Simulation summary

NaMg$_{2}$Cd$_{2}$P$_{3}$ (#166) by r2SCAN0 => calculated smallest valence-to-conduction band gap at the same k-point 2.375 eV
Ga5B3P8 (R3m), on the lattice of Ga5B3As8 by GW (G0W0@PBE) => calculated smallest valence-to-conduction band gap at the same k-point 1.380 eV
Ge$_{5}$C$_{3}$ (#121) by optB88-vdW => calculated smallest valence-to-conduction band gap at the same k-point 0.317 eV
luzonite-type In$_{0.25}$Ga$_{0.75}$N by MN15-L => calculated smallest valence-to-conduction band gap at the same k-point 1.288 eV; vs lab value: In0.25Ga0.75N (alloy, wurtzite, P63mc): band gap = 2.71 eV (film, spectroscopic ellipsometry)
ordered SnS$_{0.4}$Se$_{0.4}$Te$_{0.2}$ (#160) by r2SCAN meta-GGA => calculated smallest valence-to-conduction band gap at the same k-point 0.297 eV
KBe$_{2}$BO$_{3}$F$_{2}$ (#155), ε$_{biax}$ = -2.25% in the (10-10) plane by MN12-SX => calculated smallest valence-to-conduction band gap at the same k-point 7.847 eV; vs lab value: unstrained KBe2BO3F2 (R32): optical gap = 8.43 eV (UV absorption edge)
K$_{2}$PbSnSb$_{2}$ (#156) by DFT (PBEsol) => calculated smallest valence-to-conduction band gap at the same k-point 0.444 eV
InSb3SeTe5 (R3m) by sX-LDA => calculated smallest valence-to-conduction band gap at the same k-point 0.348 eV
GaAlB3N5 (R3m), -0.75% biaxial strain in the (0001) plane by r2SCAN meta-GGA => calculated smallest valence-to-conduction band gap at the same k-point 3.839 eV
Sn$_{3}$S$_{5}$Se (#157), ε$_{biax}$ = -0.75% in the (0001) plane by HSEsol => calculated smallest valence-to-conduction band gap at the same k-point 2.283 eV
Li$_{4}$SrN$_{2}$ (#141) by HSE06 hybrid DFT => calculated smallest valence-to-conduction band gap at the same k-point 2.151 eV
MgCdTe2 (R3m) by r2SCAN0 => calculated smallest valence-to-conduction band gap at the same k-point 3.123 eV
InAl$_{5}$As$_{4}$P$_{2}$ (#156) by DFT-LDA => calculated smallest valence-to-conduction band gap at the same k-point 1.542 eV
CsLuScF$_{7}$ (#38) by SOGGA => calculated smallest valence-to-conduction band gap at the same k-point 5.445 eV
AgAlSe$_{2}$ (#115), +2.4% biaxial strain parallel to (001), zero out-of-plane strain by M06-SX => calculated smallest valence-to-conduction band gap at the same k-point 1.842 eV; vs lab value: unstrained AgAlSe2 (chalcopyrite, I-42d): band gap = 2.55 eV
ordered Sc$_{0.5}$In$_{0.125}$Al$_{0.375}$N (#160) by HSE06 hybrid DFT => calculated smallest valence-to-conduction band gap at the same k-point 2.273 eV, harmonic average of the effective mass of holes over crystal directions 0.591 m_0
LiIrSe2 (R-3m), on the lattice of LiIrS2 by r2SCAN meta-GGA => calculated smallest valence-to-conduction band gap at the same k-point 1.209 eV
Zn$_{3}$S$_{2}$Te (#156), ε$_{biax}$ = -1.5% in the (0001) plane by PBEsol0 => calculated smallest valence-to-conduction band gap at the same k-point 1.783 eV
CsLiZnF$_{6}$ (#149), sheared by +3% between the [11-20] and [1-100] axes by HSE06 hybrid DFT (remark: doubtful) => calculated smallest valence-to-conduction band gap at the same k-point 0.478 eV
SrHfO$_{3}$ (#167), lattice parameters set to SrTiO$_{3}$ values by HSE06 hybrid DFT => calculated smallest valence-to-conduction band gap at the same k-point 6.154 eV; vs lab value: SrHfO3 (Pnma): band gap = 6.1 eV (film, spectroscopic ellipsometry)
Hf3SnO8 (P2) by PBEsol+D3(BJ)-ATM => calculated smallest valence-to-conduction band gap at the same k-point 3.965 eV
Al$_{3}$PSb$_{2}$ (#156), P = 4.5 GPa by LDA+SOC => calculated smallest valence-to-conduction band gap at the same k-point 0.146 eV
BaAuO$_{4}$ (#2), lattice parameters set to BaCuO$_{4}$ values by DD-r2SCANH => calculated smallest valence-to-conduction band gap at the same k-point 2.595 eV
ordered BeCdSe$_{0.5}$Te$_{1.5}$ (#42) by PBEsol+D3 => calculated smallest valence-to-conduction band gap at the same k-point 1.239 eV